First-principles data

Crystal & Symmetry & System & observed & Functional & Remark & Result \\
\hline
Ta$_{2}$WPtSi$_{2}$Ge$_{2}$ & No. 6 & - & - & PBE & doubtful: the cell and its end members may not have kept one structure & energy of mixing from Ta2WPtSi4 and Ta2WPtGe4 in the Pm structure 15.35 meV/atom \\
(001) orthorhombic SrCuO$_{2}$ surface & - & 8.0 Å film & - & LDA & - & ionization potential 4.05 eV \\
Li$_{2}$SiO$_{3}$ & No. 36 & - & density = 2.52 g/cm³, a = 9.36, b = 5.395, c = 4.675 Å (diffraction, on the paper's own axes) & PBEsol & - & density 2.537 g/cm³; mean distance to the nearest neighbour 1.725 Å; lattice constant a 9.379 Å; lattice constant b 5.380 Å; lattice constant c 4.669 Å; mean distance from Si to its 4 nearest neighbours 1.648 Å \\
Ta$_{2}$O$_{5}$ & No. 65 & N$_\text{O}$ center (site 1 of 3), 1 in 20 & - & SevenNet-l3i5 (machine-learned potential) & - & substitution energy 5.07 eV \\
(100) Si$_{2}$CN$_{4}$ surface & No. 41 & 11.1 Å film & - & optB88-vdW & - & electron affinity 3.05 eV \\
IrCuAl$_{3}$ & No. 156 & - & - & PBE & - & lattice constant a 4.213 Å; lattice constant c 5.071 Å; density 7.173 g/cm³; mean distance to the nearest neighbour 2.492 Å; shortest distance between two atoms 2.480 Å \\
Pt2GeSi & Pmn21 & (100) surface, 7.3 Å film & - & PBE & - & density of states within about 0.2 eV of the Fermi level 0.429 states/eV per atom \\
α-SnO & No. 129 & 2D sheet, 3 layers & - & PBE+D3(BJ) & - & cleavage energy 0.57 J/m² \\
In3Ga4P5As2 & Cm & S substituting for As (next to 3 Ga and 1 In), 1 in 4 & - & SevenNet-l3i5+D3(BJ) (machine-learned potential) & - & substitution energy -0.65 eV \\
(0001) hcp Zn surface & No. 194 & 7.0 Å film & surface energy = 0.575 J/m² (hcp, single crystal, (0001) face, cleavage) & PBEsol & - & surface energy 0.54 J/m² \\
(010) CrTiHfN$_{3}$ surface & No. 44 & 4.3 Å film & - & r²SCAN & - & calculated band gap 0.00 eV \\
CsCl-type CsAu & No. 221 & - & - & r2SCAN+D4 & doubtful: it includes the strain energy of another functional's geometry & energy of formation -0.31 eV per atom \\
(11$\bar{2}$0) AgCd surface & No. 187 & 10.5 Å film & - & PBEsol & - & surface energy 0.89 J/m² \\
(110) LiGaO$_{2}$ surface & No. 123 & 8.5 Å film & - & r²SCAN & - & ionization potential 6.02 eV \\
NaCrSe2 & R-3m & Mg substituting for Cr, 14.3% Mg & - & r2SCAN+rVV10 & doubtful: the moment doesn't fit the electron count, so bands are partly filled on this k-mesh & net spin moment of the cell 17.25 μB; largest spin moment on one atom 2.934 μB \\
(100) AgNiIn surface & No. 107 & 9.4 Å film & - & PET-OMat-S (machine-learned potential) & - & surface energy 0.84 J/m² \\